Simulation summary

crystal	symmetry	method	mean atomic volume [Å³/atom]	lab value
tetragonal Tl2CuBr4	P4/mmm, No. 123	r2SCAN+U+rVV10	33.3	-
PdSi3As2	P1	r2SCAN	18.7	-
tetragonal Pu2Pd2In	P4/mbm, No. 127	r2SCAN	22.9	-
hexagonal Hf6BP2	P-62m, No. 189	r2SCAN	17.1	-
monoclinic Li4PdIrO6	C2, No. 5	r2SCAN	9.2	-
cubic Fr2RbTlBr6	Fm-3m, No. 225	r2SCAN+rVV10	41.0	-
monoclinic Na3Sr2TaS6	C2/m, No. 12	r2SCAN	23.5	-
rhombohedral SrY3Ir8	R3m, No. 160	r2SCAN	18.1	-
NiPdO3	C2/c	r2SCAN+U	11.2	-
orthorhombic Bi3O2F5	Pnma, No. 62	r2SCAN	14.7	-
tetragonal YMgGa2	P4/mmm, No. 123	r2SCAN	20.2	-
La8Si3Sb3	C2	r2SCAN+rVV10	30.5	-
monoclinic Cs2Pu2O7	C2/m, No. 12	r2SCAN+U	19.2	-
MgTi2Ni2	P4/mbm	r2SCAN	14.6	-
rhombohedral Li3Tl3PtO8	R-3m, No. 166	r2SCAN	12.3	-
triclinic C11H9BrCl2O2	P-1, No. 2	r2SCAN+rVV10	11.4	-
monoclinic Pr2NF3	C2/m, No. 12	r2SCAN	16.1	-
Rb2YAcS4	P2/m	r2SCAN+rVV10	29.8	-
cubic Ca3GaN	Pm-3m, No. 221	r2SCAN	22.9	-
orthorhombic C5H5CuN3O5	Pnma, No. 62	r2SCAN+rVV10	9.9	volume 10.20 Å³/atom (173 K, diffraction)
Sr3Cu2Al9	Immm	r2SCAN	20.8	-
orthorhombic Y2Zn3Sn	Fmmm, No. 69	r2SCAN	21.3	-
tetragonal Ti5CrRu4	P4/mmm, No. 123	r2SCAN	14.4	-
CaLa8Ir4	C2/m	r2SCAN	35.2	-